tetragonal Ru2Sn3: calculated and measured properties

Volume: calculated: r²SCAN 19.14 Å³/atom; PET-MAD-S 1.6 (machine-learned potential) 19.07 Å³/atom; GGA-PBE 19.85 Å³/atom; GGA-PBEsol 18.78 Å³/atom | measured: 18.88 Å³/atom (diffraction)
Lattice constant a: calculated: GGA-PBEsol 6.161 Å | measured: 6.172 Å (chimney-ladder, tP20)
Lattice constant c: calculated: GGA-PBEsol 9.896 Å | measured: 9.915 Å (diffraction); 9.916 Å (tetragonal Ru2Sn3 type, 298 K)